Computed values

Formula  Symmetry  System  Method  Remark  Average volume per atom [Å3/atom]  lab value
ilmenite-type MnNiO3  R-3  -0.8% biaxial strain in the (11-20) plane  PBEsol  -  9  -
CoCuSn2Ti2  P3m1  -  PBEsol  -  16  -
Al2LaO6Ti  I-42m  -  PET-OMat-S (machine-learned potential)  -  10  -
monoclinic cobalt monogermanide  -  -  PET-OMAD-S (machine-learned potential)  -  13  -
CLiNi3  Pm-3m  -  PBE  -  11  -
SSeTi2  Imm2  (100) biaxial strain, ε = -0.75%  LDA  -  15  -
α-silicon nitride  -  uniaxial strain ε = -1% along [0001]  PBEsol  -  10  unstrained Si3N4 (P31c): volume 10.49 Å³/atom (diffraction)
α-Ti  P63/mmc  -  r²SCAN  -  17  volume 17.66 Å³/atom (diffraction)
AgCu2Sn  Amm2  (100) biaxial strain, ε = -1.5%  optB88-vdW  -  16  -
CuAu-ordered GaInSb2  P-4m2  -  PET-OMAD-S+D3(BJ) (machine-learned potential)  -  30  -
rock-salt niobium monocarbide  Fm-3m  -  r²SCAN  -  11  volume 11.16 Å³/atom (diffraction)
Cd4Se2STe  Pmm2  -3% uniaxial strain along [100]  Stillinger-Weber (force field)  -  28  -
CoFe2Ni4Pt  Pmm2  uniaxial strain ε = +4.5% along [010]  MACE-MPA-0 (machine-learned potential)  -  12  -
MgO2Zn  P3m1  (0001) biaxial strain, ε = +3%  rigid-ion Morse (force field)  doubtful: it relaxed to a cell whose proportions differ from the given one's by over 8%  11  -
Cd4HgMg3Se8  Pm  (010) biaxial strain, ε = +2%  LDA  -  27  -
CdCs2F6Hg  Fm-3m  -  PBE  -  20  -
SbO2  Fm-3m  -  SCAN  -  12  SbO2 (Pna21): volume 12.81 Å³/atom (diffraction)
FeLi2Ni3O8  R-3m  uniaxial strain ε = +3% along [0001]  PBE  doubtful  10  -
As3B3N8  Pm  -  PBE  -  10  -
chromite (FeCr2O4)  -  (001) biaxial strain, ε = +2%  MACE-MPA-0 (machine-learned potential)  -  11  unstrained FeCr2O4 (Fd-3m): volume 10.50 Å³/atom (diffraction)
strontium hafnate (SrHfO3)  P4/mbm  -  PBEsol  -  13  -
InN2Sc  Pmn21  -  r²SCAN  -  15  -
CuIn2O6Sn  P-6m2  at a pressure of 20 GPa  PET-OMat-S (machine-learned potential)  -  12  -
MgCu2-type Al2Sr  Fd-3m  -  PBEsol  -  23  -